{"formula": "A15 Nb3In", "xc": "LDA", "density of states within about 0.4 eV of the Fermi level [states/eV per atom]": 1.353}
{"formula": "H1 In1 K1 Sb1", "sg": "No. 160", "xc": "HSE", "lattice constant a [Å]": 4.566, "lattice constant c [Å]": 19.57, "density [g/cm³]": 3.901, "mean distance to the nearest neighbour [Å]": 2.332, "mean distance from K to its 3 nearest neighbours [Å]": 2.846}
{"formula": "Cd1 O3 Sn1(11-20) surface", "sg": "No. 161", "case": "film thickness 11.1 Å", "xc": "HISS+SOC", "calculated smallest direct gap [eV]": 3.120, "experimental value": "bulk Cd1 O3 Sn1 (Pnma): band gap = 3.0 eV (powder)"}
{"formula": "Rh1 Sc3 Zn8", "sg": "No. 8", "case": "neutral vacant scandium site (next to 3 Rh, 1 Sc and 12 Zn), pure-element reservoirs, 36-atom supercell", "xc": "r2SCAN+SOC", "remark": "doubtful: it includes the strain energy of another functional's geometry", "formation energy [eV]": 3.34}
{"formula": "Nd1 P2 Rh2", "sg": "No. 129", "xc": "PBEsol+SOC", "density of states within about 0.2 eV of the Fermi level [states/eV per atom]": 1.702, "largest spin moment on one atom [μB]": 2.915, "largest orbital moment on one atom, in size [μB]": 2.534}
{"formula": "rhombohedral Al4C3", "sg": "R-3m", "case": "Se substituting for C (5-fold site), 1 in 27", "xc": "PBEsol+D3(BJ)", "remark": "doubtful: it includes the strain energy of another functional's geometry", "substitution energy [eV]": 2.49}
{"formula": "Mo3 V4(0001) surface", "sg": "No. 166", "case": "film thickness 6.2 Å", "xc": "LDA", "work function [eV]": 3.50}
{"formula": "full-Heusler HfNi2Sn", "sg": "Fm-3m", "case": "Ti substituting for Hf, 1 in 8", "xc": "r²SCAN", "density of states within about 0.4 eV of the Fermi level [states/eV per atom]": 0.503}